Simulation summary

W₂PtIr (Amm2) by HSE06 hybrid DFT (remark: doubtful: it includes the strain energy of another functional's geometry) → formation energy -0.2 eV/atom
B₆N₂P₂SbAs (P1) by HSE06 hybrid DFT (remark: doubtful) → harmonic average of the effective mass of holes over crystal directions 0.443 m_e
In₂Ag₂SnSb (P4mm) by r2SCAN meta-GGA (remark: without LO-TO splitting) → highest-frequency Γ mode without LO–TO splitting 127 1/cm
Cu₂PdSn (P4/mmm) by PET-OMAD-S (machine-learned potential) → bulk modulus K 133 GPa
InBi₂O₄Br (P4/mmm) by HSE06 hybrid DFT (remark: without LO-TO splitting) → highest-frequency Γ mode without LO–TO splitting 566 1/cm
ZrAg₄ (I4/m) by r2SCAN meta-GGA (remark: doubtful: the k-mesh, or the interpolation on it, may be too coarse) → unit-cell edge length a 6.636 Å, cell parameter along the c axis 4.080 Å
ordered CuGa₀.₅Al₀.₅Se₂ (I-4), +3.6% shear strain between [110] and [001] by r2SCAN meta-GGA → lowest zone-center optical phonon frequency (negative if imaginary) 65.03 1/cm
LuGaO₃ (Imma), on the lattice of LuAlO3 by LAK → calculated smallest valence-to-conduction band gap at the same k-point 5.222 eV
NaCl (P4₂/mnm) by AM05 → atomic volume 32 A^3/atom [observed: NaCl (Fm-3m): volume 22.19 Å³/atom (diffraction)]
SrLaSbS (R3m) by DFT (PBEsol) → lowest zone-center optical phonon frequency (negative if imaginary) 93.90 1/cm
RhAlCu₄ (P4/mmm) by HISS → atomic volume 12 A^3/atom
AlGa₃N₃Sb (Cm) by HSE06 hybrid DFT → formation energy -0.2 eV/atom
K₂CuAuO₄ (Amm2) by MACE-MPA-0+D3(BJ) (machine-learned potential) → bulk modulus K 35 GPa
K₂PF₅ (I4mm) by HSE06 hybrid DFT → calculated smallest valence-to-conduction band gap at the same k-point 6.552 eV
ordered BiSbS₁.₅Te₁.₅ (R-3m), +2.25% shear strain between [1-100] and [0001] by r2SCAN+D3(BJ) → lowest zone-center optical phonon frequency (negative if imaginary) 13.57 1/cm
LuGa₄N₅ (I4/m) by r2SCAN+D3(BJ)-ATM → calculated smallest valence-to-conduction band gap at the same k-point 1.997 eV